Q: What does hybrid DFT (HSE06) give for LiP3O8 (C2/m) (remark: doubtful: it includes the strain energy of another functional's geometry)?
A: The enthalpy of formation is -2.19 eV per atom.

Q: What does hybrid DFT (HSE06) give for SnAu₃Sr (P4/nmm, no. 129)?
A: The enthalpy of formation is -0.49 eV per atom.

Q: What does DFT (PBEsol) give for PrAlH6 (R-3m)?
A: The enthalpy of formation is -0.35 eV per atom.

Task: estimate the r²SCAN+rVV10 result for RbCs₃O₂ (P-4m2, no. 115).
Answer: enthalpy of formation -1.13 eV per atom

Task: estimate the DFT (r2SCAN) result for Sn2GeC5 (Amm2).
Answer: enthalpy of formation 1.09 eV per atom

Q: What does MACE-MPA-0 (machine-learned potential) give for La2Co2Ga (R-3m)?
A: The enthalpy of formation is -0.26 eV per atom.

Task: estimate the PET-OMAD-S (machine-learned potential) result for Ge₂SiC (R3m, no. 160).
Answer: enthalpy of formation 0.39 eV per atom

Task: estimate the DFT (PBEsol) result for Mn2NiGe (P4/mmm).
Answer: enthalpy of formation -0.15 eV per atom

Q: What does SCAN+rVV10 give for Cd2V3O8 (C2/m) (remark: doubtful: it includes the strain energy of another functional's geometry)?
A: The enthalpy of formation is -2.31 eV per atom.

Measurements on HfNi (Cmcm) find a formation enthalpy of -96.7 kJ/mol (by direct synthesis calorimetry).
Q: What does DFT (r2SCAN) give for B2 HfNi (Pm-3m, no. 221)?
A: The enthalpy of formation is -0.41 eV per atom.

Task: estimate the rev-vdW-DF2 result for HgTeSe₂ (C2/m, no. 12).
Answer: enthalpy of formation -0.08 eV per atom

Task: estimate the r²SCAN+rVV10 result for RuMo₅ (C2/m, no. 12) (remark: doubtful: it includes the strain energy of another functional's geometry).
Answer: enthalpy of formation 0.27 eV per atom